First-principles data

GeS [F-43m] by r²SCAN (remark: doubtful: it includes the strain energy of another functional's geometry) → energy relative to the rocksalt structure 300.1 meV/atom
WPtS2Te2 [Cm] by PBE → density of states within about 0.4 eV of the Fermi level 0.348 states/eV per atom
Al3Ga3WO12 [R3], pressurized to 3 GPa by PBEsol → change in volume -1.323 %
MgZnAl4O8 [F-43m] by PBE0@PBE → calculated band gap 6.89 eV
ScIn2GaN4 [Cmmm], +0.75% axial strain in the [001] direction by PBE → lattice constant a 6.432 Å, lattice constant b 12.88 Å, lattice constant c 4.630 Å, density 6.935 g/cm³, mean distance to the nearest neighbour 2.227 Å, shortest distance from N to its first shell of neighbours 2.144 Å
Cr3AuGe6 [C2/m] by PBE → net moment 0.00 μB/atom
TaW2Nb [Pmmm] by PBE → calculated band gap 0.00 eV
Hf2SnO6 [P-3m1] by PBEsol → mean electron mass 0.59 m_e
W2GeSi3 [Amm2], (001) in-plane biaxial strain of +0.8% by PBEsol → lattice constant a 4.604 Å, lattice constant b 4.607 Å, lattice constant c 7.886 Å, density 10.42 g/cm³, mean distance to the nearest neighbour 2.606 Å, shortest distance from W to its first shell of neighbours 2.619 Å
MnS [P4/nmm], pressurized to 2 GPa by PBEsol → lattice constant a 3.467 Å, lattice constant c 5.179 Å, density 4.641 g/cm³, mean distance to the nearest neighbour 2.217 Å; vs experimental value: MnS (α, Fm-3m) at ambient pressure: density 3.99 g/cm³ (pycnometry)
CuFe7C2 [P4/mmm], (001) in-plane biaxial strain of -0.5% by LDA → volume 9.9 Å³/atom
GdY2N3 [P-3m1] by MACE-MPA-0 (machine-learned potential) → elastic constant C44 112.2 GPa, Poisson's ratio (Hill average) 0.208, longitudinal speed of sound in a polycrystal 6.731 km/s, transverse speed of sound in a polycrystal 4.086 km/s, elastic Debye temperature 544.0 K
K3MnNiO4 [Cmcm] by PBE+U → energy of formation -1.59 eV/atom
GeSi2 [P3m1], cell parameters taken from SnSi2 by PBEsol → calculated band gap 0.42 eV
Zr2Nb2MoC5 [R-3m] by PBE → energy of formation -0.59 eV/atom
Ba2BiNbO6 [P4/mmm], pressurized to 8 GPa by PET-MAD-S 1.6 (machine-learned potential) → volume 14.8 Å³/atom
Ga2O3 [Cc] by HSE06@PBE → calculated band gap 4.31 eV; vs experimental value: Ga2O3 (beta (monoclinic), C2/m): band gap 4.7 eV (XPS O 1s energy loss)
InGa2N3 [P3m1], +2% (0001) biaxial strain, out-of-plane dimension fixed by PBEsol → mean distance to the nearest neighbour 1.990 Å, shortest distance from Ga to its first shell of neighbours 1.941 Å, longest distance from Ga to its first shell of neighbours 2.029 Å
Ca2ScNbO6 [P4/mmm], cell parameters taken from Sr2ScNbO6 by mBJ → calculated band gap 2.23 eV
Ge2Bi2Te5 [Cm] by PBEsol → energy of formation -0.10 eV/atom; vs experimental value: Ge2Bi2Te5 (P-3m1): formation enthalpy -210 kJ/mol (powder, 298 K, EMF of concentration cells)
NaLaMn2O6 [P4/mmm], spins alternating (001) planes by PBEsol → net moment 0.00 μB/atom
C [Fd-3m], -1% biaxial strain in the (111) plane by PET-OMat-S (machine-learned potential) → lowest optical phonon at the zone centre (negative if imaginary) 1250 cm⁻¹
Tl2TeO3 [C2/m] by HSE06@PBE → calculated band gap 3.08 eV
GaB4P4As [R3m] by PBEsol → lowest optical phonon at the zone centre (negative if imaginary) 81.03 cm⁻¹